BiInRb$_{2}$I$_{6}$ (space group R$\bar{3}$, No. 148)
functional: PET-MAD-S 1.6+D3(BJ) (machine-learned potential)
cell volume per atom: 46.2 Å³ per atom

NiPtV$_{6}$ (space group Pm$\bar{3}$, No. 200)
functional: PET-OMat-S (machine-learned potential)
bulk modulus: 199 GPa

GaB2P3 (space group P3m1), +1.6% biaxial strain in the (0001) plane
functional: PET-MAD-S 1.6 (machine-learned potential)
elastic strain energy: 6.284 meV atom⁻¹
average in-plane stress (σ$_{xx}$ + σ$_{yy}$)/2 (tensile > 0): 4.288 GPa

AuNaS$_{2}$ (space group P4/mbm, No. 127)
functional: r2SCAN+D3(BJ)
remark: doubtful: it includes the strain energy of another functional's geometry
formation energy from the elements: -0.61 eV per atom

InV$_{2}$Hf$_{3}$ (space group Cmmm, No. 65)
functional: DFT-PBEsol
bulk modulus: 117 GPa

AlGaInP$_{3}$ (space group P3m1, No. 156)
functional: GFN1-xTB (tight binding)
elastic modulus C$_{44}$: 28.95 GPa
Poisson's ratio (Hill): 0.300
Vickers hardness (empirical model): 4.919 GPa
polycrystalline P-wave velocity: 5.609 km s⁻¹
transverse sound velocity v$_{t}$ of the polycrystalline aggregate: 2.996 km s⁻¹
Debye temperature from elastic constants: 349.3 K

PbGe$_{2}$Si$_{5}$ (space group R3m, No. 160)
functional: r2SCAN+SOC
cell volume per atom: 22.8 Å³ per atom

Cu2ZnSnSe4 (space group Pmn21)
functional: PBEsol+D3(BJ)
remark: doubtful: it includes the strain energy of another functional's geometry
formation energy from the elements: -0.28 eV per atom
experimental value: Cu2ZnSnSe4 (I-4): formation enthalpy = -392 kJ/mol, or -0.5079 eV/atom (calorimetry of direct synthesis from the elements)

Sc2AlN3 (space group Immm), -1.5% uniaxial strain along [001], other dimensions held
functional: PET-MAD-S 1.6+D3(BJ) (machine-learned potential)
elastic strain energy: 3.600 meV atom⁻¹
uniaxial stress (+ tensile, − compressive): -7.712 GPa

kesterite-type ZnAg$_{2}$GeSe$_{4}$
functional: MS0
formation energy from the elements: -0.31 eV per atom

In$_{2}$GaAsBi$_{2}$ (space group I$\bar{4}$m2, No. 119)
functional: DFT-r2SCAN
formation energy from the elements: -0.13 eV per atom

Rb4SSe (space group P4/mmm)
functional: PET-MAD-S 1.6+D3(BJ) (machine-learned potential)
remark: without LO-TO splitting
top zone-centre optical mode: 167 cm-1

KAsS$_{2}$ (space group P$\bar{3}$m1, No. 164)
functional: DFT-PBEsol
lowest zone-center optical phonon frequency (negative if imaginary): 46.02 cm-1
mean high-frequency relative permittivity: 10.15
E$_{onset}$ (α = 10 μm⁻¹): 1.894 eV
spectral reflectance at 589 nm: 40.92 %
RI at 589 nm: 4.474
k at 589 nm: 0.574

Zn$_{4}$P$_{2}$IBr (space group I$\bar{4}$, No. 82)
functional: DFT-PBEsol
lowest zone-center optical phonon frequency (negative if imaginary): 42.61 cm-1
mean high-frequency relative permittivity: 7.102
zero-frequency electronic refractive index (directional average): 2.665
double refraction (n$_{e}$ − n$_{o}$): 0.002

Al$_{2}$InScN$_{4}$ (space group I$\bar{4}$, No. 82)
functional: PET-OMAD-S (machine-learned potential)
bulk modulus: 164 GPa

ZrVS$_{3}$Te (space group P3m1, No. 156), using the HfZrS$_{3}$Te cell parameters
functional: r2SCAN+D3(BJ)
total magnetic moment per atom: 0.20 μ_B/atom

NiZrHf$_{2}$ (space group P4/mmm, No. 123)
functional: DFT-HSE06
remark: doubtful: it includes the strain energy of another functional's geometry
formation energy from the elements: -0.16 eV per atom

cubic perovskite strontium metasilicate, uniaxial ε_[110] = -2.4%, ε$_{⊥}$ = 0
functional: AM05
calculated smallest valence-to-conduction band gap at the same k-point: 3.767 eV

SnIn$_{2}$MgAs$_{4}$ (space group I$\bar{4}$2m, No. 121), 2 GPa
functional: DFT-r2SCAN
remark: without LO-TO splitting
top zone-centre optical mode: 306 cm-1

Li$_{2}$KSb (space group R$\bar{3}$m, No. 166)
functional: MACE-MPA-0+D3(BJ) (machine-learned potential)
G$_{Hill}$: 15.49 GPa
isotropic Young's modulus in the Voigt–Reuss–Hill (VRH) scheme: 37.34 GPa
elastic modulus C$_{11}$: 78.07 GPa
elastic modulus C$_{12}$: 17.04 GPa
elastic modulus C$_{13}$: 3.81 GPa
elastic modulus C$_{33}$: 22.56 GPa

NiMg$_{3}$O$_{4}$ (space group Pm$\bar{3}$m, No. 221), ε_[110] = -1.5%, uniaxial
functional: DD-RSH-CAM
calculated band gap: 6.37 eV

LiAgRh$_{4}$ (space group Pmmm, No. 47)
functional: WC
calculated band gap: 0.00 eV

TlCoF6 (space group R-3)
functional: r2SCAN+rVV10
formation energy from the elements: -2.06 eV per atom

SiP (space group C2/m), -1.5% uniaxial strain along [010]
functional: HSE06+D3(BJ)
remark: without LO-TO splitting
top zone-centre optical mode: 578 cm-1
experimental value: unstrained SiP (Cmc21): highest zone-centre phonon = 554 cm⁻¹ (polarised Raman)

Al2SnSi3O11 (space group P1)
functional: DFT-PBEsol
calculated smallest valence-to-conduction band gap at the same k-point: 2.536 eV

Hg3STe2 (space group P3m1)
functional: DFT-r2SCAN
calculated density: 7.629 g/cm³
nearest-neighbor distance averaged over all atoms: 2.704 Å
a-axis length: 4.502 Å
lattice parameter c: 11.03 Å
⟨d⟩ from the Hg site to its 4 NNs: 2.761 Å

In4AsSb3 (space group R3m)
functional: TASK
N(E) within ~0.2 eV of E$_{F}$: 0.022 states/eV per atom

ZnAg$_{2}$SiS$_{2}$Se$_{2}$ (space group Fmm2, No. 42)
functional: PET-OMat-S (machine-learned potential)
formation energy from the elements: -0.41 eV per atom

LiInS2 (space group I41/amd)
functional: DFT-PBEsol
cell volume per atom: 18.5 Å³ per atom
experimental value: LiInS2 (Pna21): volume = 22.43 Å³/atom (diffraction)

Pb$_{4}$CdSSe$_{4}$ (space group I$\bar{4}$m2, No. 119)
functional: DFT-r2SCAN
remark: without LO-TO splitting
top zone-centre optical mode: 223 cm-1

ordered Cd$_{0.5}$Zn$_{0.5}$S (space group R3m, No. 160), ε_[0001] = -0.8%, uniaxial
functional: DFT-PBEsol
lowest zone-center optical phonon frequency (negative if imaginary): 51.42 cm-1

C$_{3}$IN (space group P2$_{1}$/m, No. 11), 3 GPa
functional: r2SCAN+D3(BJ)
calculated band gap: 2.68 eV